hybrid DFT (HSE06) gives rhombohedral GaAlO2 (space group R-3m, no. 166) ([1-100] axis strained uniaxially by +2.4%) (remark: doubtful) a theoretical energy gap of 0.6 eV. DFT (PBEsol) gives hexagonal TaGe (space group P-6m2, no. 187) an E_form of -0.2 eV per atom. PET-OMat-S+D3(BJ) (machine-learned potential) predicts that rhombohedral LiSbSe2 (space group R-3m, no. 166) has a bulk modulus K of 46 GPa. DFT-LDA gives tetragonal Mg2ScSn (space group P4/mmm, no. 123) (pressure: 4 GPa) an atomic volume of 20 Å^3/atom. DFT (r2SCAN) gives tetragonal CsLiMgS2 (space group I-4m2, no. 119) a lattice parameter a of 4.190 Å, a unit-cell edge length c of 14.15 Å, a crystal density of 3.051 g/cm^3 and an average distance from each atom to its closest neighbor of 2.711 Å. HSE12s predicts that tetragonal PtAl4Sn (space group P4/mmm, no. 123) (remark: without LO-TO splitting) has a top zone-centre optical mode of 360 cm-1. DFT (r2SCAN) gives Ag2ZnSnTe4 (space group I-4) (+0.75% biaxial strain in the (001) plane) a lowest optical phonon frequency at Γ (imaginary shown as negative) of 29.22 cm-1. N12 predicts that hexagonal platinum (space group P63/mmc, no. 194) has a theoretical energy gap of 0.0 eV. Experiment gives Pt (Fm-3m) a band gap of 0 eV (a metal, no gap). hybrid DFT (HSE06) predicts that rhombohedral La2RhTe (space group R-3m, no. 166) has a lowest optical phonon frequency at Γ (imaginary shown as negative) of 69.76 cm-1. TPSS gives tetragonal Pt5Cd (space group P4/mmm, no. 123) (remark: doubtful: it includes the strain energy of another functional's geometry) an E_form of -0.1 eV per atom. r2SCAN+rVV10 gives fcc Ir (space group Fm-3m) a density of states within about 0.2 eV of the Fermi energy of 0.885 states/eV per atom, an average Fermi velocity of 8.084 10⁵ m/s, an isotropically averaged Drude plasma energy of 10.72 eV and a ρ × λ (directional average) of 3.749 10⁻¹⁶ Ω m². Measurements on Ir (Fm-3m) find a product of resistivity and mean free path of 3.8 10⁻¹⁶ Ω m² (film, 295 K, by Fuchs' model, Fuchs-Sondheimer fit of resistivity against thickness). PET-MAD-S 1.6 (machine-learned potential) gives orthorhombic In5GaAs6 (space group C222, no. 21) a ΘD (elastic) of 244.1 K. PET-OMAD-S (machine-learned potential) gives rhombohedral MgGe2 (space group R-3m, no. 166) a bulk modulus K of 55 GPa. DFT (r2SCAN) predicts that ZrTaAs2 (space group P-6m2) has an atomic volume of 19 Å^3/atom. HISS+SOC predicts that orthorhombic Y2Fe4Si3Ge (space group Amm2, no. 38) (under biaxial strain of +2.4% in the (001) plane, other dimensions fixed) has a theoretical energy gap of 0.0 eV. DFT (r2SCAN) gives tetragonal Sc2ZnIn (space group P4/mmm, no. 123) ([100]–[001] shear strain: +6.75%) (remark: without LO-TO splitting) a top zone-centre optical mode of 231 cm-1.